Relaxed structures from a DFT study of Zr on La's site in LaAlO3 (R-3c)

They can include metastable forms and reference structures, such as a clean host or a free molecule. Learned potentials proposed many of the starting structures, and made any amorphous part.

A periodic cell (Al16La15O48Zr, atomic moments summing to 0.8 μB), relaxed in r2SCAN:
80
Lattice="-5.3688 3.0997 8.7405 -5.3688 -3.0997 -8.7405 0 -6.1993 8.7405" pbc="T T T"
Al -5.39 -3.092 -8.696
Zr -4.944 -3.449 -5.21
Al -8.017 -1.577 -4.394
O -4.206 -2.276 -3.455
O -5.353 -4.62 -3.323
O -6.858 -2.42 -3.157
Al -5.38 -3.099 -2.169
O -3.89 -3.789 -1.193
La -5.373 -6.214 -1.082
La -8.053 -1.574 -1.132
O -5.367 -1.557 -1.103
La -2.681 -1.521 -1.071
O -6.568 -3.974 -0.987
Al -5.365 -0.004 -0.004
O -5.397 -7.635 0.926
O -1.56 -0.655 0.913
O -4.151 -5.299 1.026
O -8.122 -3.048 1.034
O -6.879 -0.676 0.976
La -5.345 -3.121 1.093
O -2.607 -3.09 1.099
O -4.195 -0.897 1.202
O -6.852 -5.431 1.258
O -9.62 -0.749 1.396
Al -5.375 -6.254 2.194
Al -8.016 -1.567 2.158
Al -2.649 -1.514 2.189
O -3.879 -6.968 3.114
O -6.562 -2.303 3.116
O -1.093 -2.071 3.172
La -8.037 -4.664 3.284
O -5.352 -4.716 3.35
La -2.713 -4.696 3.26
O -8.069 -0.049 3.331
La -5.34 0.002 3.269
O -2.836 -0.022 3.305
O -6.566 -7.124 3.354
O -3.847 -2.477 3.367
O -9.273 -2.362 3.396
Al -5.356 -3.112 4.373
O -1.501 -3.765 5.329
O -8.012 -6.184 5.427
La -5.387 -6.233 5.431
O -2.745 -6.18 5.412
O -6.851 -3.762 5.37
O -5.373 -1.502 5.383
La -2.692 -1.547 5.434
O -4.159 0.903 5.403
La -8.022 -1.548 5.508
O -9.541 -3.967 5.576
O -4.169 -3.913 5.619
O -6.851 0.75 5.617
Al -8.045 -4.663 6.561
Al -2.688 -4.656 6.555
Al -5.361 -0.008 6.564
O -6.562 -5.351 7.528
O -1.186 -5.41 7.453
O -3.885 -0.766 7.494
O -8.092 -3.132 7.68
La -5.344 -3.124 7.663
O -2.633 -3.144 7.701
O -6.573 -0.906 7.725
O -9.24 -5.579 7.754
O -3.877 -5.519 7.765
O -5.325 1.487 7.757
Al -8.042 -1.556 8.749
Al -2.687 -1.558 8.741
O -4.166 -2.232 9.731
La -8.079 -4.661 9.821
O -5.358 -4.653 9.829
La -5.38 0.006 9.835
La -2.641 -4.658 9.883
O -6.845 -2.42 9.941
Al -5.367 -3.105 10.921
O -3.893 -3.773 11.921
O -5.4 -1.532 12.01
O -6.571 -3.976 12.127
Al -8.042 -4.638 13.11
Al -5.384 -0.038 13.124
La -5.354 -3.124 14.21
